Task: estimate the optPBE-vdW result for AgCoCu4Sn2 (Pmm2, no. 25) (+2% biaxial strain in the (010) plane, other dimensions held) (remark: doubtful).
Answer: magnetic moment 0.12 μB/atom

Q: What does MACE-MPA-0 (machine-learned potential) give for Al3Ba2FeO8 (P3, no. 143) (remark: without LO-TO splitting)?
A: The highest zone-center phonon is 907 cm-1.

Task: estimate the r2SCAN+SOC result for Ni2Si2V (I4/mmm, no. 139).
Answer: magnetic moment 0.22 μB/atom

Q: What does r2SCAN give for double perovskite Ca2LaNbO6 (+1% uniaxial strain along [001])?
A: The theoretical smallest direct gap is 4.019 eV.

Q: What does PET-MAD-S 1.6 (machine-learned potential) give for RuCu3Al3 (R3m)?
A: The formation energy is -0.03 eV/atom.

Q: What does r2SCAN give for AgF6LuRb2 (Fm-3m, no. 225)?
A: The median energy of the optical transitions is 13.97 eV.

Task: estimate the PBEsol result for Co2FeGa3 (P4/mmm, no. 123) (+2% biaxial strain in the (001) plane).
Answer: lattice constant a 2.901 Å, lattice constant c 8.354 Å, density 9.046 g/cm³, mean distance to the nearest neighbour 2.471 Å, shortest distance from Fe to its first shell of neighbours 2.470 Å and longest distance from Fe to its first shell of neighbours 2.470 Å

Task: estimate the vdW-DF-cx result for stannite-type Cu2GeTe4Zn (+0.5% biaxial strain in the (110) plane).
Answer: volume 27.5 Å³/atom

Task: estimate the PET-OMat-S (machine-learned potential) result for Ir3Pd (Pmmn, no. 59) (on the lattice of Co3Pd).
Answer: shear modulus (Hill average) 221.2 GPa, Young's modulus (Hill average) 603.6 GPa, Poisson's ratio (Hill average) 0.365, longitudinal speed of sound in a polycrystal 6.645 km/s, transverse speed of sound in a polycrystal 3.067 km/s and elastic Debye temperature 448.5 K

Q: What does HSE06 give for Cu2GeSb2SiTi2 (P-4m2, no. 115)?
A: The elastic constant C33 is 118.1 GPa, the elastic constant C44 is 60.62 GPa, the Poisson's ratio (Hill average) is 0.281, the longitudinal speed of sound in a polycrystal is 5.080 km/s, the transverse speed of sound in a polycrystal is 2.805 km/s and the elastic Debye temperature is 363.1 K.

Task: estimate the PET-OMat-S (machine-learned potential) result for Co2Fe4Ti7 (C2/m, no. 12).
Answer: volume 13.6 Å³/atom

Task: estimate the r2SCAN result for Al6Zr (C2/m, no. 12) (on the lattice of TiAl6).
Answer: density of states within about 0.2 eV of the Fermi level 0.559 states/eV per atom

Q: What does LDA give for Se4Te2V2W (P3m1, no. 156) (no spin)?
A: The density of states within about 0.2 eV of the Fermi level is 0.944 states/eV per atom.

Measurements on CSnZr2 (P63/mmc) find a density of 7.16 g/cm³ and a = 3.358, c = 14.57 Å (211 MAX phase).
Q: What does r2SCAN give for CSnZr2 MAX phase?
A: The density is 7.191 g/cm³, the mean distance to the nearest neighbour is 2.511 Å, the lattice constant a is 3.378 Å, the lattice constant c is 14.63 Å and the mean distance from the Sn site to its 6 nearest neighbours is 3.102 Å.

Q: What does HSE06 give for CsKSe4Tl2 (I422, no. 97) (I422 order with 33% unlike pairs)?
A: The density is 5.671 g/cm³, the mean distance to the nearest neighbour is 2.913 Å, the lattice constant a is 8.513 Å and the lattice constant c is 21.74 Å.

Q: What does PET-OMat-S (machine-learned potential) give for Pt3Te2 (R32, no. 155) (-1.5% biaxial strain in the (11-20) plane)?
A: The energy relative to the unstrained cell is 4.403 meV/atom and the mean in-plane stress, positive in tension is -2.241 GPa.

Q: What does HSE06 give for Ir3Mo5Ni2 (Cm, no. 8) (at 10 GPa)?
A: The density of states within about 0.2 eV of the Fermi level is 0.601 states/eV per atom.

Q: What does SevenNet-0+D3(BJ) (machine-learned potential) give for C10H6Br6N2O2 (P-1) (remark: doubtful: it relaxed to a cell whose proportions differ from the given one's by over 8%)?
A: The bulk modulus is 10 GPa.

Q: What does HSE06 give for Al2LiNaSe4 (Amm2, no. 38)?
A: The density is 3.330 g/cm³ and the mean distance to the nearest neighbour is 2.474 Å.

Task: estimate the r2SCAN result for alpha-Ti (+2.25% shear strain between [0001] and [11-20]) (remark: doubtful: the average over energy may be far from the value at the Fermi level itself, and can even change the other way).
Answer: density of states within about 0.2 eV of the Fermi level 0.945 states/eV per atom

Task: estimate the r2SCAN result for AlC2HfNb2 (P63/mmc, no. 194).
Answer: volume 13.9 Å³/atom

Experimentally, O2Si (P3221) has a volume of 12.54 Å³/atom (diffraction).
Task: estimate the HSE06 result for O2Si (P6322, no. 182).
Answer: volume 16.0 Å³/atom

Q: What does PBEsol give for Ni3Pd (C2/m, no. 12) (spins ferromagnetic)?
A: The density of states within about 0.2 eV of the Fermi level is 1.634 states/eV per atom, the mean Fermi velocity is 2.398 10⁵ m/s, the spin polarisation near the Fermi level is -79.56 % and the largest spin moment on one atom is 0.724 μB.

Q: What does GW (G0W0 from r2SCAN) give for AlSiTaO6 (P42nm)?
A: The theoretical band gap is 4.41 eV.

Q: What does r2SCAN give for Co2LiZr2 (Immm, no. 71) (-3% uniaxial strain along [010], other dimensions held)?
A: The energy relative to the unstrained cell is 8.834 meV/atom and the uniaxial stress, positive in tension is -6.089 GPa.

Task: estimate the vdW-DF3-opt1 result for CTaW2 (Cmmm, no. 65).
Answer: density of states within about 0.2 eV of the Fermi level 0.634 states/eV per atom and mean Fermi velocity 3.523 10⁵ m/s

Q: What does PBEsol give for AsIn6N3P2 (Pmm2, no. 25)?
A: The reflectance at 589 nm is 43.40 %, the refractive index at 589 nm is 4.010, the extinction coefficient at 589 nm is 1.799, the refractive index at 193 nm is 1.268 and the extinction coefficient at 193 nm is 1.992.

Q: What does LDA give for Fe2Rh3Pt2Ni (Pmm2)?
A: The spin polarisation near the Fermi level is 1.77 % and the largest spin moment on one atom is 2.626 μB.

Task: estimate the PBEsol result for Cu3Ni3Sn2 (Pmmm, no. 47).
Answer: density of states within about 0.2 eV of the Fermi level 0.545 states/eV per atom, shear modulus (Hill average) 49.52 GPa, Young's modulus (Hill average) 134.9 GPa, Poisson's ratio (Hill average) 0.362, longitudinal speed of sound in a polycrystal 4.876 km/s and transverse speed of sound in a polycrystal 2.268 km/s

Task: estimate the PBEsol result for Cu2HgTiS4 (I-42m) (+1.5% uniaxial strain along [100]).
Answer: volume 19.7 Å³/atom

Task: estimate the LDA result for CHf4NSi2 (P-3m1, no. 164).
Answer: volume 14.5 Å³/atom

Task: estimate the PBEsol+D3(BJ) result for KLaO2 (P63/mmc, no. 194) (at 10 GPa).
Answer: bulk modulus 125 GPa